Simulation summary

HSE06+D3(BJ) run on O2S (space group P212121), pressure: 2 GPa (remark: without LO-TO splitting) finished: top zone-centre optical mode = 1385 1/cm [experimental value: O2S (Aea2) at ambient pressure: highest zone-centre phonon 1322 cm⁻¹ (infrared absorption)]